Formula & Symmetry & System & experimental value & Theory & Remark & Result \\
\hline
BaCuP2O7 & P-1 & Sr substituting for Ba, 1 in 4 & - & PBEsol & - & calculated largest E$_{g}$ near the Fermi energy 3.041 eV; calculated energy gap between occupied and unoccupied states 0.534 eV \\
SrBi$_{2}$TiO$_{6}$ & No. 146 & N dopant on an O site (2-fold site), 8.33% N substitution & - & HSE06 & - & calculated largest E$_{g}$ near the Fermi energy 2.840 eV; calculated energy gap between occupied and unoccupied states 0.000 eV \\
In$_{3}$Ga$_{2}$Al$_{3}$As$_{8}$ & No. 8 & neutral As-on-Al antisite defect (site 2 of 3), supercell size: 48 atoms & - & mBEEF & - & calculated largest E$_{g}$ near the Fermi energy 0.607 eV; calculated energy gap between occupied and unoccupied states 0.607 eV \\
NaSr$_{2}$TlCl$_{6}$ & No. 146 & Ba dopant on a Sr site (site 2 of 2), 1 of 8 replaced & - & r2SCAN & - & calculated largest E$_{g}$ near the Fermi energy 4.795 eV; calculated energy gap between occupied and unoccupied states 4.795 eV \\
MgZnO$_{2}$ & No. 10 & neutral F at an interstitial site, supercell size: 32 atoms & MgZnO2 (alloy, P63mc): band gap = 4.5 eV (film) & HSE06 & doubtful & calculated largest E$_{g}$ near the Fermi energy 1.526 eV; net spin magnetisation per cell 0.000 Bohr magnetons; maximum spin magnetic moment on a single atom 0.000 Bohr magnetons \\
germanium & - & - & - & HSE06 & - & calculated largest E$_{g}$ near the Fermi energy 0.985 eV; calculated energy gap between occupied and unoccupied states 0.985 eV \\
Sr$_{2}$SnI$_{6}$ & No. 166 & - & - & DD-RSH-CAM & - & calculated largest E$_{g}$ near the Fermi energy 3.196 eV; calculated energy gap between occupied and unoccupied states 3.196 eV \\
CdZn$_{5}$Se$_{6}$ & No. 21 & Ga dopant on a Zn site (site 1 of 3), 1 of 10 replaced & undoped CdZn5Se6 (alloy, F-43m): band gap = 2.43 eV (295 K, free-exciton photoluminescence) & PBEsol & doubtful: it relaxed to a cell whose proportions differ from the given one's by over 8% & calculated largest E$_{g}$ near the Fermi energy 0.786 eV; calculated energy gap between occupied and unoccupied states 0.000 eV \\
GaAl$_{7}$P$_{8}$ & No. 156 & neutral Al-on-P antisite defect (site 3 of 8), supercell size: 48 atoms & - & HSE06 & doubtful: the moment doesn't fit the electron count, so bands are partly filled on this k-mesh & calculated largest E$_{g}$ near the Fermi energy 0.765 eV; calculated energy gap between occupied and unoccupied states 0.000 eV; net spin magnetisation per cell 1 Bohr magnetons; maximum spin magnetic moment on a single atom 0.099 Bohr magnetons \\
KAlS$_{2}$ & No. 5 & Zn dopant on an Al site (site 2 of 2), 1 of 8 replaced & - & HSE06 & - & calculated largest E$_{g}$ near the Fermi energy 3.001 eV; calculated energy gap between occupied and unoccupied states 1.153 eV; net spin magnetisation per cell 1 Bohr magnetons; maximum spin magnetic moment on a single atom 0.328 Bohr magnetons \\
tin sesquisulfide & - & atomically thin sheet & - & HSE06 & - & calculated largest E$_{g}$ near the Fermi energy 1.751 eV; calculated energy gap between occupied and unoccupied states 1.751 eV \\
CsKCdSn & No. 38 & - & - & HSE12 & - & calculated largest E$_{g}$ near the Fermi energy 0.613 eV; calculated energy gap between occupied and unoccupied states 0.613 eV \\
In$_{5}$AlN$_{5}$As & No. 156 & neutral O at an interstitial site, supercell size: 36 atoms & - & TASK & - & calculated largest E$_{g}$ near the Fermi energy 0.359 eV; calculated energy gap between occupied and unoccupied states 0.000 eV \\
tantalum tetrachloride & No. 12 & neutral native Ta interstitial, supercell size: 40 atoms & - & HISS & - & calculated largest E$_{g}$ near the Fermi energy 0.920 eV; net spin magnetisation per cell 1 Bohr magnetons; maximum spin magnetic moment on a single atom 0.233 Bohr magnetons \\
ZrAuIn & No. 216 & - & - & MGGAC & - & calculated largest E$_{g}$ near the Fermi energy 0.408 eV; calculated energy gap between occupied and unoccupied states 0.408 eV \\
RaCoO$_{6}$At & No. 149 & neutral native At interstitial, supercell size: 27 atoms & - & HSE06 & doubtful: the moment doesn't fit the electron count, so bands are partly filled on this k-mesh & calculated largest E$_{g}$ near the Fermi energy 1.204 eV; calculated energy gap between occupied and unoccupied states 0.000 eV; net spin magnetisation per cell 0.500 Bohr magnetons; maximum spin magnetic moment on a single atom 0.181 Bohr magnetons \\
SnSiGe$_{2}$ & No. 115 & neutral Ge-on-Si antisite defect, supercell size: 32 atoms & - & r2SCAN50 & - & calculated largest E$_{g}$ near the Fermi energy 2.403 eV; calculated energy gap between occupied and unoccupied states 2.403 eV \\
In$_{3}$AlAs$_{4}$ & No. 156 & - & - & HSE06 & - & calculated largest E$_{g}$ near the Fermi energy 0.848 eV; calculated energy gap between occupied and unoccupied states 0.848 eV \\
Rb$_{2}$PdF$_{2}$Cl$_{2}$ & No. 25 & neutral native Cl interstitial, supercell size: 28 atoms & - & HSE06 & - & calculated largest E$_{g}$ near the Fermi energy 2.764 eV; calculated energy gap between occupied and unoccupied states 0.520 eV; net spin magnetisation per cell 1 Bohr magnetons; maximum spin magnetic moment on a single atom 0.623 Bohr magnetons \\
Mg3In2O6 & R3m & Zn substituting for In (5-fold site), 1 in 6 & - & B3LYP & - & calculated largest E$_{g}$ near the Fermi energy 1.751 eV; calculated energy gap between occupied and unoccupied states 1.750 eV; net spin magnetisation per cell 1 Bohr magnetons; maximum spin magnetic moment on a single atom 0.699 Bohr magnetons \\
Ga$_{4}$TeS$_{3}$ & No. 156 & neutral Te-on-Ga antisite defect (site 4 of 4), supercell size: 32 atoms & - & DSH & doubtful & calculated largest E$_{g}$ near the Fermi energy 0.486 eV; calculated energy gap between occupied and unoccupied states 0.486 eV \\
BaO6Cl2 & Fdd2 & N substituting for O (site 2 of 3), 1 in 24 & - & HSE06 & - & calculated largest E$_{g}$ near the Fermi energy 3.968 eV; calculated energy gap between occupied and unoccupied states 2.892 eV; net spin magnetisation per cell 1 Bohr magnetons; maximum spin magnetic moment on a single atom 0.397 Bohr magnetons \\
K2NaInSb2 & Cmce & neutral Sb vacancy (9-fold site), 24-atom cell & - & PBEsol & doubtful: the moment doesn't fit the electron count, so bands are partly filled on this k-mesh & calculated largest E$_{g}$ near the Fermi energy 0.343 eV; calculated energy gap between occupied and unoccupied states 0.000 eV \\
aluminum hydride & No. 63 & - & AlH3 (R-3c): optical gap = 3.72 eV (powder, UV-vis diffuse reflectance absorption edge) & HSE06 & - & calculated largest E$_{g}$ near the Fermi energy 4.070 eV; calculated energy gap between occupied and unoccupied states 4.070 eV \\